DFT results

Q: What does rev-vdW-DF2 give for spinel CdFe<sub>2</sub>O<sub>4</sub>?
A: The average volume per atom is 11.8 Å^3/atom.

Measurements on Gd(NO3)(OH)2 (P21) find a volume of 10.11 Å³/atom (296 K, diffraction).
Task: estimate the r²SCAN+D4 result for Gd(NO<sub>3</sub>)(OH)<sub>2</sub> (P2<sub>1</sub>).
Answer: average volume per atom 9.9 Å^3/atom

Task: estimate the rVV10 result for KH<sub>3</sub>Se<sub>2</sub>O<sub>6</sub> (Pbcn).
Answer: average volume per atom 13.1 Å^3/atom

When Ag2In2GeSe6 (Cc) is measured, the volume is 25.76 Å³/atom (diffraction).
Task: estimate the revPBE result for Ag2In2GeSe6 (Cc).
Answer: average volume per atom 29.2 Å^3/atom

As measured, ThN (Fm-3m) has a volume of 17.07 Å³/atom (diffraction).
Q: What does r²SCAN0 give for rock-salt ThN?
A: The average volume per atom is 17.1 Å^3/atom.

Experiment gives K2CrO4 (Pnma) a volume of 16.84 Å³/atom (diffraction).
Q: What does SCAN give for β-K<sub>2</sub>CrO<sub>4</sub>?
A: The average volume per atom is 16.2 Å^3/atom.

As measured, NaMnF3 (Pnma) has a volume of 12.76 Å³/atom (diffraction).
Q: What does r²SCAN+U give for NaMnF3 (Pnma)?
A: The average volume per atom is 12.6 Å^3/atom.

In the lab, Ge (Fd-3m) shows a volume of 22.63 Å³/atom (diffraction).
Task: estimate the hybrid DFT (HSE06) result for diamond-cubic Ge (Fd-3m).
Answer: average volume per atom 22.9 Å^3/atom

When CsLu7Se11 (Cmce) is measured, the volume is 28.19 Å³/atom (293 K, diffraction).
Task: estimate the rVV10 result for CsLu7Se11 (Cmce).
Answer: average volume per atom 29.1 Å^3/atom

As measured, MnCr2S4 (Fd-3m) has a volume of 18.45 Å³/atom (diffraction).
Q: What does r²SCAN+D3 give for spinel MnCr<sub>2</sub>S<sub>4</sub> (remark: D3 may have made this false)?
A: The average volume per atom is 18.1 Å^3/atom.

Task: estimate the PET-MAD (a learned potential that was trained on r²SCAN), at its own relaxed structure and not DFT's result for LaPt (Cmcm).
Answer: average volume per atom 25.1 Å^3/atom

When BaTe (Fm-3m) is measured, the volume is 42.62 Å³/atom (diffraction).
Q: What does r²SCAN+D4 give for rock-salt BaTe (Fm-3m)?
A: The average volume per atom is 43.5 Å^3/atom.

When Ru2Si3 (Pbcn) is measured, the volume is 13.45 Å³/atom (diffraction).
Q: What does BLYP give for Ru2Si3 (Pbcn)?
A: The average volume per atom is 14.6 Å^3/atom.

As measured, K2CuNbS4 (Fddd) has a volume of 26.50 Å³/atom (diffraction).
Task: estimate the DFT-PBE result for K<sub>2</sub>CuNbS<sub>4</sub> (Fddd).
Answer: average volume per atom 27.5 Å^3/atom

Measurements on Na3AlF6 (P21/c) find a volume of 11.74 Å³/atom (diffraction).
Q: What does BEEF-vdW give for Na3AlF6 (P21/c)?
A: The average volume per atom is 12.5 Å^3/atom.

Measurements on V4O7 (P-1) find a volume of 9.82 Å³/atom (diffraction).
Q: What does AM05 give for V<sub>4</sub>O<sub>7</sub> (P-1)?
A: The average volume per atom is 9.5 Å^3/atom.